According to SevenNet-l3i5 (machine-learned potential), CsY2F7 in Cmmm has a mean atomic volume of 18.4 Å³/atom.
At the HSE level, tetragonal Np1 P1 Se1 in P4/nmm shows a theoretical VBM–CBM gap of 0.00 eV.
At the HSE level, hexagonal Ge1 Si1 in P63mc shows a θ_D from the mean sound velocity of 480.2 K.
At the HSE level, orthorhombic Hf3 Rh5 in Pbam shows a formation energy of -1.11 eV/atom.
According to optB88-vdW, CuZrF6 in I4/m (remark: doubtful: it includes the strain energy of another functional's geometry) has a formation energy of -3.03 eV/atom.
At the r2SCAN+SOC level, orthorhombic Ga1 Gd4 Hg2 Pt1 in Pmmm (uniaxially strained by -2.25% along [010]) shows a magnetization M of 3.65 μ_B/atom.
At the r²SCAN level, tetragonal As1 In2 Sb1 in P-4m2 (uniaxially strained by +0.5% along [110]) shows an a of 4.499 angstrom, a unit cell dimension c of 12.60 angstrom, a density ρ of 5.552 g cm⁻³, an average nearest-neighbor distance of 2.731 angstrom, a shortest Sb–X distance (X in the first shell) of 2.811 angstrom and a largest Sb–ligand distance in the first coordination shell of 2.813 angstrom.
At the GGA-PBEsol level, hexagonal Au3 Ca1 Ni2 in P6/mmm shows a lowest zone-center optical phonon frequency (negative if imaginary) of 41.28 cm^-1.
At the HSE level, Li2SnI4 in P1 (P1 order with 38% unlike pairs) (remark: doubtful: it includes the strain energy of another functional's geometry) shows a total-energy difference E − E(ordered C2/m) of 3.856 meV per atom.
According to PET-OMat-S (machine-learned potential), Au7Ge in Fm-3m has a formation energy of 0.04 eV/atom.
At the r2SCAN+rVV10 level, tetragonal Ge1 Pb4 Se2 Te3 in I4mm shows an average electron effective mass of 0.73 mₑ.
According to r2SCAN+rVV10, PdPtGe2S6 in Cm has an average electron effective mass of 0.54 mₑ.
Experimentally, unstrained Hf1 O3 Pb1 (perovskite, Pbam) has a band gap of 3.4 eV (optical measurement). At the GGA-PBEsol level, orthorhombic Hf1 O3 Pb1 in Ima2 ([001]–[010] shear strain: +3%) shows a theoretical VBM–CBM gap of 1.93 eV.
At the r²SCAN level, tetragonal Lu1 Zn4 in I4/mmm shows a B_0 of 84 GPa.
According to r²SCAN, trigonal Ba1 O9 Sr2 Ti3 in P-3m1 has an a of 5.577 angstrom, a unit cell dimension c of 6.824 angstrom, a density ρ of 5.421 g cm⁻³, an average nearest-neighbor distance of 2.129 angstrom, a shortest Ba–X distance (X in the first shell) of 2.789 angstrom and a largest Ba–ligand distance in the first coordination shell of 2.814 angstrom.
According to r²SCAN, monoclinic Hf2 In1 Te4 in P2/m (uniaxially strained by +1% along [010]) has an a of 6.922 angstrom, a length of lattice vector b of 4.035 angstrom, a unit cell dimension c of 8.537 angstrom, a density ρ of 6.841 g cm⁻³, an average nearest-neighbor distance of 2.966 angstrom and a shortest In–X distance (X in the first shell) of 3.379 angstrom.
According to r2SCAN+D4, triclinic C13H12N2O2 in P-1 ((001) biaxial strain, ε = +0.8%) has a theoretical direct gap E_g,dir of 2.621 eV.
According to GGA-PBEsol, Nd2Ru2Al2C in C2/m has a theoretical VBM–CBM gap of 0.00 eV.
According to DFT-LDA, hexagonal Ca1 Cu3 Si2 in P6/mmm (remark: doubtful: it includes the strain energy of another functional's geometry) has a formation energy of -0.27 eV/atom.
At the GGA-PBEsol level, Mg4CrSTe4 in I-4 shows a mean atomic volume of 29.8 Å³/atom.
At the r2SCAN-L level, trigonal Pt3 Sn1 Te8 in P-3m1 shows a density of states within about 0.4 eV of the Fermi energy of 0.381 states/eV per atom.
At the GGA-PBEsol level, Cr2PdSe6 in P-31m (at 2 GPa) shows a density of states within about 0.2 eV of the Fermi energy of 0.479 states/eV per atom, a spin polarization near the Fermi level of 56.04 % and a largest local spin magnetic moment μ_spin of 2.446 Bohr magnetons.
According to r²SCAN, Y3IrAl3SnGe in P-6 (-1.5% uniaxial strain along [11-20]) has a mean lateral strain ε_lat of 0.366 %.
At the GGA-PBEsol level, tetragonal Cd3 Hg2 S3 Te2 in I-4m2 (uniaxially strained by +2.4% along [001]) shows an energy relative to the unstrained structure of 1.187 meV per atom and an axial stress under uniaxial loading (tensile positive) of 0.605 GPa.